Computed values

With DFT-r2SCAN, we obtain for Bi₃In₂Sb (P-6m2) (-4.5% [0001] uniaxial strain) (remark: doubtful: the k-mesh, or the interpolation on it, may be too coarse) an electronic DOS in a window of about ±0.2 eV centered on the Fermi energy of 0.456 states/eV per atom, a total energy per atom referenced to zero strain of 19.20 meV atom⁻¹ and a uniaxial normal stress (compression negative) of -5.415 GPa.
Calculations on NiCo₄ (Immm) (under biaxial strain of +2% in the (100) plane, other dimensions fixed) with DFT-PBEsol yield an electronic DOS in a window of about ±0.2 eV centered on the Fermi energy of 1.147 states/eV per atom, a spin polarization ratio near the Fermi energy of -73.59 %, a maximum spin magnetic moment on a single atom of 1.667 μ_B and a mean biaxial stress (tension positive) of 10.11 GPa.
Calculations on GaAg₂Ba (R-3m) with vdW-DF-C09 yield an electronic DOS in a window of about ±0.2 eV centered on the Fermi energy of 0.582 states/eV per atom, a mean Fermi speed of 5.412 10⁵ m/s, a GH of 21.22 GPa, a Young's modulus (Voigt–Reuss–Hill average) of 55.87 GPa, a C11 of 96.54 GPa and a C12 of 41.83 GPa.
With MS-B86bl, we obtain for HgCu₃Au₄ (I4/mmm) (remark: doubtful) an electronic DOS in a window of about ±0.2 eV centered on the Fermi energy of 0.335 states/eV per atom.
With DFT (LDA), we obtain for TaVSSe3 (P3m1) an electronic DOS in a window of about ±0.2 eV centered on the Fermi energy of 0.661 states/eV per atom and a maximum spin magnetic moment on a single atom of 0.000 μ_B.
Calculations on ordered Ta₀.₅Nb₀.₅Rh₃ (P4/mmm) (-4.5% (001) biaxial strain) with MS1 yield an electronic DOS in a window of about ±0.2 eV centered on the Fermi energy of 0.445 states/eV per atom, a total energy per atom referenced to zero strain of 108.3 meV atom⁻¹ and a mean biaxial stress (tension positive) of -28.53 GPa.
Calculations on NbSn2S4Se2 (P3m1) (on the lattice of NbMo2S4Se2) with BEEF-vdW yield an electronic DOS in a window of about ±0.2 eV centered on the Fermi energy of 0.469 states/eV per atom.
Calculations on Mo₅VGe₂ (P-4m2) with DFT (LDA) yield an electronic DOS in a window of about ±0.2 eV centered on the Fermi energy of 0.517 states/eV per atom.
Calculations on Al₃Pd₂RhY₂La (Amm2) with PBEsol+SOC yield an electronic DOS in a window of about ±0.2 eV centered on the Fermi energy of 0.705 states/eV per atom.
With DFT-r2SCAN, we obtain for AuSc₂ (I4/mmm) an electronic DOS in a window of about ±0.2 eV centered on the Fermi energy of 1.648 states/eV per atom and a mean Fermi speed of 2.440 10⁵ m/s.
Calculations on Ir₆CrTa (P4/mmm) with DFT (LDA) yield an electronic DOS in a window of about ±0.2 eV centered on the Fermi energy of 0.695 states/eV per atom, a spin polarization ratio near the Fermi energy of 39.71 % and a maximum spin magnetic moment on a single atom of 1.676 μ_B.
With DFT (LDA), we obtain for Mg2CdTe3 (I4/mmm) an electronic DOS in a window of about ±0.2 eV centered on the Fermi energy of 0.269 states/eV per atom.
Calculations on AuPb (P21/m) (on the lattice of AuSn) with DFT-PBEsol yield an electronic DOS in a window of about ±0.2 eV centered on the Fermi energy of 0.367 states/eV per atom and a mean Fermi speed of 9.635 10⁵ m/s.
With DFT-HSE06, we obtain for BiScMg (P4/nmm) an electronic DOS in a window of about ±0.2 eV centered on the Fermi energy of 0.431 states/eV per atom.
With SG4, we obtain for ε-Ti₂N (P4₂/mnm) (-2.4% (100) biaxial strain) (remark: doubtful: the average over energy may be far from the value at the Fermi level itself, and can even change the other way) an electronic DOS in a window of about ±0.2 eV centered on the Fermi energy of 0.475 states/eV per atom.
Calculations on Ti3RuRh2 (P4/mmm) with DFT-r2SCAN yield an electronic DOS in a window of about ±0.2 eV centered on the Fermi energy of 0.964 states/eV per atom.
Calculations on InZr₇ (Cmmm) (under 3 GPa) with DFT (LDA) yield an electronic DOS in a window of about ±0.2 eV centered on the Fermi energy of 1.263 states/eV per atom.
With DFT-HSE06, we obtain for orthorhombic Np an electronic DOS in a window of about ±0.2 eV centered on the Fermi energy of 1.084 states/eV per atom.
With DFT-r2SCAN, we obtain for Pb2FeTaO6 (P4/mmm) (-2.4% biaxial strain in the (110) plane) (remark: not the ground state) an electronic DOS in a window of about ±0.2 eV centered on the Fermi energy of 0.093 states/eV per atom, a spin polarization ratio near the Fermi energy of -54.14 %, a maximum spin magnetic moment on a single atom of 4.069 μ_B, a total energy per atom referenced to zero strain of 15.62 meV atom⁻¹ and a mean biaxial stress (tension positive) of -8.113 GPa. In experiments on unstrained Pb2FeTaO6 (alloy, R3m), the ordered moment is 3.08 μB (for Fe, 10 K, neutron powder diffraction).
With optB86b-vdW, we obtain for Al₂CuPtTi₂ (P-6m2) (-1.6% [1-100] uniaxial strain) an electronic DOS in a window of about ±0.2 eV centered on the Fermi energy of 0.904 states/eV per atom.
With WC, we obtain for V₅Ta₄ (I4/mmm) an electronic DOS in a window of about ±0.2 eV centered on the Fermi energy of 1.563 states/eV per atom.
With rSCAN, we obtain for In₄Se₃ (R-3m) (remark: doubtful) an electronic DOS in a window of about ±0.2 eV centered on the Fermi energy of 0.401 states/eV per atom.
With DFT-PBEsol, we obtain for Mn₃Ba₂Sb₂O₂ (I4/mmm) an electronic DOS in a window of about ±0.2 eV centered on the Fermi energy of 0.481 states/eV per atom, a spin polarization ratio near the Fermi energy of 0.30 % and a maximum spin magnetic moment on a single atom of 3.788 μ_B. In experiments on it, the ordered moment is 3.617 μB (tetragonal layered 2322-type, single crystal, for Mn, 6 K, single-crystal neutron diffraction).
Calculations on W₅Ta₂Al (Pm) with DFT-r2SCAN yield an electronic DOS in a window of about ±0.2 eV centered on the Fermi energy of 0.583 states/eV per atom.